Computed values

Ba2GaSe in Cmcm | r²SCAN | V/N 37.2 Å^3/atom
Cd2ZnS2Te in Imm2, no. 44 | PET-MAD-S 1.6 (machine-learned potential) | V/N 26.3 Å^3/atom
Ba2ZnBi2 in Ibam | GGA-PBEsol | V/N 36.4 Å^3/atom; vs experiment: volume 36.96 Å³/atom (200 K, diffraction)
MgZn5GeO8 in Immm, no. 71 | SCAN+rVV10 | V/N 10.1 Å^3/atom
SnLa2PbO6 in R3, no. 146 | GGA-PBEsol | V/N 16.3 Å^3/atom
Rb2K4SbBi in Amm2, no. 38 | GGA-PBEsol | V/N 45.4 Å^3/atom
TaCr2 in I41/amd, no. 141 | PET-OMat-S (machine-learned potential) | V/N 13.9 Å^3/atom; vs experiment: TaCr2 (P63/mmc): volume 14.11 Å³/atom (diffraction)
Cd6MgZnS6Se2 in Fmm2, no. 42 | PET-OMAD-S (machine-learned potential) | V/N 24.5 Å^3/atom
PdPtSe2O6 in P-1, no. 2 | r2SCAN+rVV10 | V/N 14.9 Å^3/atom
Ti3Ru2Au in P4/mmm, no. 123 | PET-OMat-S (machine-learned potential) | V/N 15.6 Å^3/atom
TiRh5 in Cmmm, no. 65 | PET-OMAD-S (machine-learned potential) | V/N 13.6 Å^3/atom
CeCoIrB2C in F222, no. 22 | MACE-MPA-0 (machine-learned potential) | V/N 11.8 Å^3/atom
Hg4SeSTe2 in C2, no. 5 | Stillinger-Weber (force field) | V/N 29.9 Å^3/atom
TiTaSn in I4/mmm, no. 139 | rVV10 | V/N 20.0 Å^3/atom
ordered Cd0.2Hg0.8Te in I-4m2, no. 119 | PET-OMAD-S+D3(BJ) (machine-learned potential) | V/N 33.3 Å^3/atom
InHf2Zr3N4 in C2/m, no. 12 | PET-MAD-S 1.6 (machine-learned potential) | V/N 14.7 Å^3/atom
Nb2AlW12 in I4/m, no. 87 | HSE | V/N 16.0 Å^3/atom
InZr5N4 in C2/m | PET-MAD-S 1.6 (machine-learned potential) | V/N 15.1 Å^3/atom
Mg4Zr4ZnCd in Cmmm, no. 65 | HSE | V/N 21.3 Å^3/atom
tetragonal CsO2 in I4/mmm, no. 139 | r²SCAN | V/N 23.1 Å^3/atom; vs experiment: volume 24.55 Å³/atom (diffraction)
TaCo2Ni in I-4m2, no. 119 | SevenNet-0 (machine-learned potential) | V/N 12.2 Å^3/atom
NaLiCa2In2F12 in P3 | r²SCAN | V/N 11.3 Å^3/atom
Si2GeSn in Fmm2 | PET-OMAD-S (machine-learned potential) | V/N 25.3 Å^3/atom
Ca2ScCuO6 in Fm-3m, no. 225 | r²SCAN | V/N 11.4 Å^3/atom
PbGe4SeSTe3 in Cm, no. 8 | GGA-PBEsol | V/N 25.2 Å^3/atom
Ca4As2ClI in C2/m, no. 12 | PET-OMat-S (machine-learned potential) | V/N 29.3 Å^3/atom
Hf2VZn in P4/mmm | GGA-PBEsol | V/N 17.3 Å^3/atom
Mg4PdAg2Si in C2/m, no. 12 | GGA-PBEsol | V/N 17.0 Å^3/atom
CuClI in P-1 | GGA-PBEsol | V/N 25.6 Å^3/atom
antifluorite Be2C | r²SCAN | V/N 6.7 Å^3/atom; vs experiment: volume 6.77 Å³/atom (diffraction)
Cs4Se2Te3S in P1, no. 1 | HSE | V/N 44.7 Å^3/atom
RuCo3Ni3 in R3m, no. 160 | GGA-PBEsol | V/N 10.9 Å^3/atom